formula; symmetry; case; theory; electron work function [eV]; measured
orthorhombic Cu₂GeSe₃; -; (010) surface, 17.8 Å film; PBE; 4.81; -
Pd2BiSb; P-6m2; (11-20) surface, 4.2 Å film; PBE; 3.95; -
Al₂CuMg; Cmcm; (010) surface, 13.8 Å film; PBEsol; 3.73; -
Te₂Zr; P-3m1; freestanding sheet, 1 layer; PBE; 4.80; -
MoSi₆W₂; Fmmm; (100) surface, 4.5 Å film; PBEsol; 4.60; -
ordered W₀.₅Mo₀.₅N; P-3m1; (10-10) surface, 9.8 Å film; PBEsol; 4.51; -
CNTi₂; P-3m1; (10-10) surface, 5.2 Å film; PBE; 2.96; -
B2 AlNi; Pm-3m; (110) surface, 4.0 Å film; AM05; 4.57; work function = 4.81 eV (CsCl structure (B2), (110) face, photoemission low-energy cutoff)
CSi; Cm; (010) surface, 7.0 Å film; PBE; 4.73; CSi (phase not stated): work function = 3.5 eV (apparent (Richardson) work function, thermionic emission)
NaCl-type SeSn; -; (110) surface, 10.6 Å film; HSE06; 4.16; SeSn (Pnma): work function = 3.9 eV
CoNiPdPt; P4mm; (110) surface, 3.8 Å film; PBE; 4.82; -
HfTiGe2; P21/m; (010) surface, 11.4 Å film; revPBE; 3.57; -
MnRbTe₂; I-4m2; (100) surface, 4.3 Å film; AM05; 4.22; -
tetragonal Si₂W; -; (110) surface, 11.4 Å film; LDA; 4.59; Si2W (I4/mmm): work function = 4.7 eV (approximate mid-value of reported values)
NbV; Cmmm; (010) surface, 18.6 Å film; PBEsol; 4.13; -
PdSe; P6₃/mmc; (11-20) surface, 3.8 Å film; LDA; 4.90; -